r2SCAN+rVV10 predicts that In2BrCl in Fm-3m has a D_calc of 5.02 g/cm^3, a ΔE vs. competing phases of 59 meV atom⁻¹ and a cohesive energy of 2.84 eV atom⁻¹.
r2SCAN meta-GGA predicts that MgAu8 in P-31m has an E_f of -0.13 eV atom⁻¹.
DFT (PBE) predicts that CaRuSi in P4/nmm has a volume per atom of 20.3 Å^3/atom.
HSE06 hybrid DFT gives RbPbI3 in Pnma a theoretical min. direct gap of 3.19 eV.
r2SCAN meta-GGA predicts that K12VO4(PO4)3 in Pm (no spin) has a volume per atom of 17.1 Å^3/atom.
HSE06 hybrid DFT predicts that Hg3Te2Br2 in I2_13 has a theoretical E_gap of 2.55 eV. Measurements on it find a band gap of 2.5 eV.
r2SCAN meta-GGA gives the (11-20) surface of B4AsP3 in P3m1 a surface formation energy of 1.75 J/m^2.
r2SCAN meta-GGA gives Au2Ge5Te6Se2 in P-3m1 a net magnetization of 0.00 μB/atom.
VASP (mBJ) predicts that GaAs (thickness 0.8 um, dopant conc. 1E+15 cm-3) (remark: an upper limit) has a tunneling current density at breakdown (log10) of -20 A/cm².
DFT (PBE) predicts that H in Rh (c_Pd = 2 ppm, T = 150 °C) has a migration energy of 0.480 eV and a trap-site binding energy of 0.0287 eV.
r2SCAN meta-GGA predicts that LiZn5SiP9 in Pnma has a net magnetization of 0.00 μB/atom.
r2SCAN meta-GGA predicts that CsCl-type rhodium aluminide (no spin) has an E_f of -1.17 eV atom⁻¹. In the lab, RhAl (Pm-3m) shows a formation enthalpy of -212.7 kJ/mol (powder, direct synthesis calorimetry).
VASP (PBEsol with hybrid band edges) predicts that 10^20.02 cm⁻³ Ga-doped germanium grown at a temperature of 750 °C has a log10 of the hole concentration in cm⁻³ of 20.02, a log10 of the compensating charge concentration in cm⁻³ of 12.72, a log10 of the solid solubility limit in atoms/cm³ of 20.54 and a supersaturation Δμ of -0.328 eV.
BEEF-vdW predicts that H_i in ScV2Al20 in Fd-3m has a binding energy of an extra hydrogen atom to the host lattice of -0.72 eV, an effective volume of one added hydrogen atom of 4.3 Å³ and a M_tot(host cell + one H atom) − M_tot(host cell) of 0.00 μ_B.
r2SCAN meta-GGA gives Ti5SiSb2(100) surface in I4/mcm a work function Φ of 4.21 eV.
Quantum ESPRESSO (PBE, equivalent core) predicts that the F–Si(O)–Si–CH3 dimer structure subjected to +1% strain has an O 1s binding energy shift of -1.23 eV, a ΔEB(Si 2p) of the left atom of 1.44 eV and a Si(2p) core-electron binding energy shift at the right atom of 0.08 eV.
r2SCAN meta-GGA gives InHf2SbO8 in C2/m a volume per atom of 12.4 Å^3/atom.
r2SCAN+rVV10 predicts that InTiSBr5 in Pc has a D_calc of 4.35 g/cm^3, a ΔE vs. competing phases of 30 meV atom⁻¹ and a cohesive energy of 3.43 eV atom⁻¹.
r2SCAN meta-GGA gives the (0001) surface of CaPtAl4Si2 in P-3m1 a surface formation energy of 1.12 J/m^2.
HSE06 hybrid DFT predicts that La2SbP in R-3m has a theoretical E_gap of 0.00 eV.
BEEF-vdW predicts that PrPdCu4 in F-43m has a D_calc of 8.64 g/cm^3 and an electronic DOS g(EF) of 0.70 per eV per atom.
r2SCAN meta-GGA gives LaHSe in P6_3/mmc a net magnetization of 0.00 μB/atom.
r2SCAN+rVV10 predicts that cubic rubidium antimonide(111) surface in Fm-3m (another cut) (remark: may be polar) has a surface formation energy of 0.35 J/m^2.
r2SCAN meta-GGA predicts that NiPtSi in P-62m has a D_calc of 12.40 g/cm^3, a ΔE vs. competing phases of 31 meV atom⁻¹, a cohesive energy of 5.61 eV atom⁻¹ and an electronic DOS g(EF) of 0.24 per eV per atom.